At the PET-OMAD-S (machine-learned potential) level, LaRhGa3 (I4mm) (remark: without LO-TO splitting) shows a highest phonon wavenumber at q = 0 (without LO–TO splitting) of 237 cm-1.

At the PBEsol level, orthorhombic WNb2VC4 (Pmm2, #25) shows a heat of formation of -0.17 eV per atom.

According to rev-vdW-DF2, rhombohedral Te2Se (R3m, #160) (remark: without LO-TO splitting) has a highest phonon wavenumber at q = 0 (without LO–TO splitting) of 194 cm-1.

Experiment gives As2Se3 (C2/m) a = 13.37, b = 3.73, c = 9.31 Å (powder, diffraction, on the paper's own axes). Experiment gives As2Se3 (amorphous) a density of 4.58 g/cm³ (298 K). At the r²SCAN+D3(BJ) level, As2Se3 (C2/m) shows a cell length a of 13.64 Å, a unit cell dimension b of 3.731 Å, a c-axis length of 9.489 Å, a density ρ of 5.339 g/cm^3, an average distance from each atom to its closest neighbor of 2.480 Å and a conventional-cell β of 94.91 °.

According to HSE06, trigonal Nb4CP2N (P-3m1, #164) has a density of states within about 0.2 eV of the Fermi energy of 0.366 states/eV per atom.

At the PBEsol level, Ba2Ca2BiTe2Br (I4/mmm) shows an elastic constant C33 of 57.43 GPa, an elastic constant C44 of 11.09 GPa, a highest phonon frequency at q = 0 for the cell used in the calculation of 140.8 cm-1, a Hill-averaged Poisson ratio of 0.250, a v_L (polycrystal) of 3.244 km s⁻¹ and a transverse elastic wave velocity in the polycrystal of 1.872 km s⁻¹.

At the r2SCAN level, tetragonal Sr2CdO3 (I4/mmm, #139) shows an elastic constant C33 of 192.3 GPa, an elastic constant C44 of 53.02 GPa, a Hill-averaged Poisson ratio of 0.262, a v_L (polycrystal) of 5.468 km s⁻¹, a transverse elastic wave velocity in the polycrystal of 3.105 km s⁻¹ and a Debye temperature from elastic wave velocities of 409.5 K.

According to PBEsol, CdGePBi (I212121) has a volume per atom of 27.3 Å³ per atom.

According to PBEsol, hexagonal HfPd2Al (P6_3/mmc, #194) has a heat of formation of -0.84 eV per atom.

According to r2SCAN, trigonal MnSeF (P3m1, #156) ([11-20]–[1-100] shear strain: +0.75%) has a density of states within about 0.2 eV of the Fermi energy of 0.325 states/eV per atom, a mean carrier speed at the Fermi energy of 3.196 10⁵ m/s, a spin polarization near the Fermi level of 99.99 % and a largest local spin magnetic moment μ_spin of 3.987 μB.

According to r²SCAN+D3(BJ)-ATM, CuHg2AlSe4 (I-4) has a volume per atom of 24.9 Å³ per atom.

At the r2SCAN level, orthorhombic LiCuZn2 (Immm, #71) shows a density of states within about 0.4 eV of the Fermi energy of 0.250 states/eV per atom.

According to LDA, trigonal CsGeSbI6 (P312, #149) (remark: doubtful: it relaxed to a cell whose proportions differ from the given one's by over 8%) has a heat of formation of -0.93 eV per atom.

In experiments on MgCeSn (Pnma), the ordered moment is 1.45 μB (for Ce, 2 K, neutron powder diffraction). According to PBEsol, tetragonal MgCeSn (I4/mmm, #139) has an elastic constant C13 of 23.05 GPa, an elastic constant C33 of 118.5 GPa, an elastic constant C44 of 23.30 GPa, a largest local spin magnetic moment μ_spin of 0.745 μB, a Hill-averaged Poisson ratio of 0.247 and a v_L (polycrystal) of 4.130 km s⁻¹.

At the PBEsol level, K2CdSiTe4 (I-42m) (+1.2% shear strain between [110] and [001]) (remark: without LO-TO splitting) shows a highest phonon wavenumber at q = 0 (without LO–TO splitting) of 335 cm-1.

According to HSE06, KSnHI2 (P21/m) has a calculated energy gap of 3.02 eV.